| compound | symmetry | theory | remark | result | observed |
|---|---|---|---|---|---|
| Ni2MnIn | Fm-3m, cubic | rVV10 | - | local spin moment on Ni 0.35 μB; local spin moment on Mn 3.45 μB | ordered moment = 0.2 μB (for Ni, 50 K, neutron powder diffraction), ordered moment = 3.7 μB (for Mn, 15 K, XMCD) |
| CdCl2-type NiI2 | R-3m | DFT-r2SCAN | - | local spin moment on Ni 1.43 μB | ordered moment = 1.6 μB (for Ni, at 4.2 K) |
| NiSO4 | Cmcm | DFT-HSE06 | - | local spin moment on Ni 1.74 μB | ordered moment = 2.1 μB (orthorhombic, for Ni, 4.2 K) |
| 1T-NiTe2 | P-3m1 | DFT (LDA) | - | local spin moment on Ni 0.00 μB | - |
| BaNiF4 | Cmc21, orthorhombic | PBE+U | - | local spin moment on Ni 1.74 μB | ordered moment = 2 μB (for Ni, approximate, moments along b) |
| trirutile NiTa2O6 | - | r2SCAN+rVV10 | - | local spin moment on Ni 1.65 μB | ordered moment = 1.6 μB (for Ni, 1.5 K, neutron powder diffraction) |
| γ-Ni31Si12 | - | HSE06+D3 | - | local spin moment on Ni 0.00 μB | - |
| α-NiS | P63/mmc | r2SCAN0 | - | local spin moment on Ni 1.58 μB | ordered moment = 1.7 μB (hexagonal, for Ni, neutron diffraction) |
| CdCl2-type NiCl2 | R-3m | PBE+D3 | D3 may have made this false | local spin moment on Ni 1.47 μB | ordered moment = 2.11 μB (for Ni) |
| Li3NiCoMnO6 | C2, monoclinic | vdW-DF2 | - | local spin moment on Ni 1.47 μB; local spin moment on Mn 2.44 μB | - |
| Nd3Ni13B2 | P6/mmm, hexagonal | DFT-PBE | 4f moments left out | local spin moment on Ni 0.30 μB | - |
| Ni2SiO4 spinel | - | BLYP | - | local spin moment on Ni 1.56 μB | Ni2SiO4 (Pnma): ordered moment = 2.03 μB (for Ni, 2 K, neutron powder diffraction) |
| full-Heusler Ni2TiIn | - | B3LYP | - | local spin moment on Ni 0.14 μB; local spin moment on Ti 0.31 μB | - |
| NiPS3 | C2/m, monoclinic | HSE06+D3 | D3 may have made this false | local spin moment on Ni 1.53 μB | ordered moment = 1.05 μB (monoclinic layered honeycomb, for Ni, quoted from earlier experiment) |
| NiSO4·H2O | C2/c, monoclinic | r2SCAN+rVV10 | - | local spin moment on Ni 1.69 μB | - |
| ilmenite NiTiO3 | R-3 | HSEsol | - | local spin moment on Ni 1.69 μB | ordered moment = 2.3 μB (for Ni, neutron diffraction) |
| inverse spinel NiFe2O4 | Imma, orthorhombic | DFT-r2SCAN | - | local spin moment on Ni 1.55 μB; local spin moment on Fe 3.82 μB | NiFe2O4 (inverse spinel, Fd-3m): ordered moment = 2.22 μB (for Ni, neutron diffraction), ordered moment = 4.73 μB (for Fe, octahedral B site, neutron diffraction) |
| Ba3NiTa2O9 | P-3m1, trigonal | BLYP | - | local spin moment on Ni 1.60 μB | - |
| Ba3NiSb2O9 | P63mc | r2SCAN+D4 | - | local spin moment on Ni 1.61 μB | - |
| Heusler Ni2MnSn | - | DFT-r2SCAN | - | local spin moment on Ni 0.29 μB; local spin moment on Mn 3.84 μB | - |
| C16 Zr2Ni | - | vdW-DF-cx | - | local spin moment on Ni 0.00 μB | - |
| infinite-layer LaNiO2 | - | RPBE | - | local spin moment on Ni 0.74 μB | - |
| NiO | Fm-3m | BEEF-vdW | - | local spin moment on Ni 1.42 μB | ordered moment = 2 μB (for Ni, bulk) |
| NiNb2O6 | Pbcn, orthorhombic | r2SCAN+D3 | - | local spin moment on Ni 1.64 μB | - |